At the r²SCAN level, the (010) ordered Zr0.5Ti0.5O2 surface in P2_12_12 (5.1 Å thick film) shows a calculated minimum vertical band gap of 3.321 eV. Measurements on bulk Zr0.5Ti0.5O2 (alloy, Pbcn) find a band gap of 3.65 eV (diffuse reflectance at room temperature).